Simulation summary

[HSE06] Ba24Mn7SiO40 in I-4m2 (remark: the magnetic order is undecided): largest atomic moment = 2.31 μB, magnetisation = 0.03 T, lead of parallel spins over the best other order = -3 meV per magnetic atom
[r2SCAN] Nb2HfC2(103) in No. 71: adsorption energy of O by r2SCAN = -3.076 eV
[r2SCAN] Ga6Ba5O14 in No. 36, interstitial bromine (Br_{i}): binding energy of one added Br atom = -2.06 eV, volume that one added Br atom takes up = 24.7 Å³, change of the cell's net moment with one Br atom added = 1 μB
[r2SCAN+U ΔSCF, scaled to measurement] LuYO4 in No. 8: estimated energy of Ce³⁺'s lowest 4f-5d absorption = 2.91 eV
[HSEsol] TaCs10AsS8Cl4 in No. 44: theoretical band gap with spin-orbit coupling = 3.55 eV, density = 3.51 g/cm³, energy above competing phases = 50 meV/atom
[r2SCAN] Al2InNi5(131) in No. 65, non-spin-polarized: work function = 4.38 eV
[r2SCAN] Rh4FeGe2 in No. 139 (remark: the magnetic order is undecided): largest atomic moment = 3.40 μB, magnetisation = 0.50 T, size of the spin polarisation at Fermi level = 34 %, lead of parallel spins over the best other order = 2 meV per magnetic atom
[HSE06, on the structure from r2SCAN+U, of the electrons alone, at long wavelengths] Ni5ZrO10B2 in No. 62: refractive index in HSE06 = 1.996, birefringence in HSE06 = 0.052
[G₀W₀@r2SCAN (with r2SCAN's spin-orbit coupling added)] VMg2BiO6 in No. 63: theoretical excess of the least direct gap over the band gap by G0W0 with spin-orbit coupling = 0.06 eV
[r2SCAN+rVV10] CdRb2SiTe4 in No. 121: shear modulus = 12 GPa, Young's modulus = 30 GPa
[r2SCAN] Ni2Yb4C5 in No. 25: theoretical band gap = 0.00 eV
[r2SCAN] IrMg3 in No. 194: formation energy = -0.33 eV per atom
[r2SCAN+rVV10] ZrCu2Tl2Te4(010) in No. 21: ionization energy = 4.11 eV
[band alignment in G0W0 (on r2SCAN's bands)] Mg3HgTe4 in P-43m, (110) surface, against: ZnTe: ionisation energy by G0W0 = 6.82 eV, electron affinity by G0W0 = 4.34 eV, barrier for electrons from ZnTe by G0W0 = -0.80 eV, barrier for holes from ZnTe by G0W0 = 0.64 eV, limiting barrier from ZnTe by G0W0 = -0.80 eV
[HSE06] NaNdW2O8 in I-4: volume = 13.6 Å³ per atom
[r2SCAN] OsMo15 in No. 221: formation energy = 0.03 eV per atom
[r2SCAN] CaGe2B2O8 in Pnma: volume = 11.2 Å³ per atom
[HSE06] orthorhombic CrVO4 in Cmcm: theoretical band gap = 3.87 eV; vs experiment: band gap 2.62 eV (orthorhombic CrVO4-type (phase III), powder, 300 K, optical absorption)
[r2SCAN] ZrNb5C5 in Cm, (131) surface (remark: on the second side of (131), next to Nb and Zr): energy of NH3's fragments side by side in r2SCAN = -1.67 eV
[r2SCANh] La7Ag8ScO16 in P-1: magnetic moment = 0.00 μB per atom
[r2SCAN] barylite-1O (Be2BaSi2O7), neutral beryllium vacancy (V_{Be}), Be-rich chemical potentials: formation energy = 9.95 eV
[HSE06] CaGe4O9 in No. 150: formation energy = -1.92 eV per atom
[r2SCAN] Ir2MgGd2 in No. 127: shear modulus = 30 GPa, Young's modulus = 82 GPa
[r2SCAN] ZrTa5C6 in C2/m: shear modulus = 223 GPa, Young's modulus = 543 GPa